DFT results

| formula | symmetry | system | method | result | lab value |
|---|---|---|---|---|---|
| A15 Nb3Pt | Pm-3n | +3% biaxial strain in the (111) plane | r²SCAN | lattice constant a 5.220 Å; mass per unit volume 11.09 g/cm³; mean NN distance 2.677 Å; minimum first-shell coordination distance d_min of Pt 2.879 Å; maximum first-shell Pt–neighbour separation r_max 2.957 Å; strain along the (111) plane normal -3.122 % | unstrained Nb3Pt (Pm-3n): a = 5.139 Å (diffraction), density = 11.5 g/cm³ |
| ordered Sn0.5Ge0.5S | Cm, No. 8 | ε_biax = +1.5% in the (001) plane | LDA | lattice constant a 6.865 Å; lattice parameter b 3.931 Å; lattice constant c 6.688 Å; mass per unit volume 4.995 g/cm³; mean NN distance 2.603 Å; maximum first-shell S–neighbour separation r_max 2.948 Å | - |
| In2AlAs2Sb | Imm2 | +1% uniaxial strain along [001] | LDA | lattice constant a 4.257 Å; lattice parameter b 4.286 Å; lattice constant c 18.31 Å; mass per unit volume 5.252 g/cm³; mean NN distance 2.582 Å; minimum first-shell coordination distance d_min of As 2.501 Å | - |
| TlCl (thallium(I) chloride) | Fm-3m, No. 225 | - | GGA-PBE | lattice constant a 6.526 Å; mass per unit volume 5.731 g/cm³; mean NN distance 3.263 Å; minimum first-shell coordination distance d_min of Cl 3.263 Å; maximum first-shell Cl–neighbour separation r_max 3.263 Å | density = 6.37 g/cm³ (NaCl structure); TlCl (Fm-3m): a = 6.3 Å (film) |